Computed values

optB88-vdW run on tetragonal CuHfScZn (space group P4mm, no. 99) finished: formation energy = -0.26 eV per atom
mBEEF run on monoclinic CdPb₅Se₆ (space group C2/m, no. 12) (remark: doubtful: it includes the strain energy of another functional's geometry) finished: formation energy = -0.52 eV per atom
GLLB-SC run on K2NiF4-type barium orthostannate, -1% uniaxial strain along [110] finished: calculated smallest direct gap = 5.584 eV
r²SCAN+SOC run on RbLiCdF6 (space group P312) finished: formation energy = -2.07 eV per atom
GGA-PBEsol run on orthorhombic EuInLaZn (space group Imm2, no. 44) finished: calculated band gap = 0.00 eV
PET-OMat-S (machine-learned potential) run on orthorhombic Bi₂Mn (space group Pnnm, no. 58) (remark: not the ground state) finished: formation energy = 0.23 eV per atom
HSE run on tetragonal BaCaCu (space group P4/nmm, no. 129), on the lattice of BaCaZn finished: calculated band gap = 0.00 eV
optB88-vdW run on tetragonal VZnZr₂ (space group P4/mmm, no. 123) (remark: doubtful: it includes the strain energy of another functional's geometry) finished: formation energy = -0.07 eV per atom
PET-OMAD-S (machine-learned potential) run on rhombohedral AuCs₃K₂Sb₂ (space group R-3m, no. 166), +2.4% biaxial strain in the (0001) plane, other dimensions held finished: energy relative to the unstrained cell = 5.427 meV/atom, mean in-plane stress, positive in tension = 0.866 GPa
HSE run on monoclinic Bi₂S₃SbSc₆ (space group C2/m, no. 12), -1.6% uniaxial strain along [010] finished: volume = 21.3 Å³ per atom
TPSS run on triclinic HfNb₅S₁₂TaZr (space group P1, no. 1) (remark: doubtful: it includes the strain energy of another functional's geometry) finished: energy of mixing from Zr2TaNb5S12 and Hf2TaNb5S12 in the P1 structure = 0.153 meV/atom
HSE run on triclinic NbTaW₁₀ (space group P-1, no. 2) finished: density of states within about 0.4 eV of the Fermi level = 0.293 states/eV per atom
GGA-PBEsol run on orthorhombic La₂Zn (space group Cmcm, no. 63) finished: volume = 28.3 Å³ per atom
GGA-PBEsol run on tetragonal Ag₂RuSc₂ (space group I4/mmm, no. 139) finished: elastic constant C33 = 153.6 GPa, elastic constant C44 = 55.40 GPa, Poisson's ratio (Hill average) = 0.315, longitudinal speed of sound in a polycrystal = 4.927 km/s, transverse speed of sound in a polycrystal = 2.561 km/s, elastic Debye temperature = 330.6 K
PBEsol0 run on Pb2AlNbO6 (space group Fm-3m), +2.4% shear strain between [001] and [110] finished: calculated smallest direct gap = 4.763 eV
HSE run on CuSiBiS (space group R3m) finished: calculated band gap = 0.76 eV
GGA-PBEsol run on trigonal Cd₃S₂Te₄Zn₃ (space group P3m1, no. 156), +2.25% shear strain between [1-100] and [0001] finished: energy relative to the unstrained cell = 0.609 meV/atom, shear stress = 0.322 GPa
r²SCAN run on cubic AlCZr₃ (space group Pm-3m, no. 221) (remark: without LO-TO splitting) finished: highest zone-center phonon frequency = 588 cm⁻¹
r²SCAN run on trigonal F₆FeInPb (space group P3m1, no. 156) finished: volume = 15.0 Å³ per atom
r²SCAN run on orthorhombic Al₂Rh₂Y (space group Fmmm, no. 69) finished: density of states within about 0.4 eV of the Fermi level = 0.465 states/eV per atom, highest zone-centre vibration of the computed cell = 384.7 cm⁻¹
MACE-MPA-0+D3(BJ) (machine-learned potential) run on monoclinic bismuth tellurobromide (space group P2₁/m, no. 11) finished: highest zone-centre vibration of the computed cell = 161.3 cm⁻¹
optB88-vdW run on beta-ZrSi (space group Cmcm) finished: density of states within about 0.2 eV of the Fermi level = 0.289 states/eV per atom
CHGNet 0.3.0+D3(BJ) (machine-learned potential) run on orthorhombic GaIn₃O₆ (space group Cmc2₁, no. 36), at 12 GPa finished: volume = 11.4 Å³ per atom
r²SCAN run on beta-mercury sulfide (space group F-43m, no. 216) finished: volume = 26.0 Å³ per atom [expt.: volume 25.05 Å³/atom (diffraction)]
DFT-LDA run on orthorhombic HfSe₄Te₄W₃ (space group Pmm2, no. 25) (remark: doubtful: it includes the strain energy of another functional's geometry) finished: formation energy = -0.38 eV per atom
GGA-PBEsol run on monoclinic BBiCaO₄ (space group C2/m, no. 12) finished: lowest optical phonon at the zone centre (negative if imaginary) = 32.93 cm⁻¹, mean electronic relative permittivity = 4.356, long-wavelength refractive index (mean over directions) = 2.087
r²SCAN run on monoclinic CGeSi₃Sn₅ (space group Cm, no. 8), -4.5% biaxial strain in the (001) plane, other dimensions held finished: lowest optical phonon at the zone centre (negative if imaginary) = 45.17 cm⁻¹
r²SCAN run on HfNbCSi (space group Pmn21) finished: calculated band gap = 0.00 eV
r²SCAN run on orthorhombic CaHN (space group Pnma, no. 62) finished: volume = 11.3 Å³ per atom
MACE-MPA-0 (machine-learned potential) run on trigonal HgMg₂S₄Zn (space group P3m1, no. 156), at 2 GPa finished: volume = 22.6 Å³ per atom
r²SCAN run on cubic Br₄Cs₃Li (space group Pm-3m, no. 221) (remark: doubtful: it includes the strain energy of another functional's geometry) finished: formation energy = -1.88 eV per atom
r²SCAN run on orthorhombic AsNi₅ (space group Cmmm, no. 65) (remark: doubtful) finished: formation energy = -0.07 eV per atom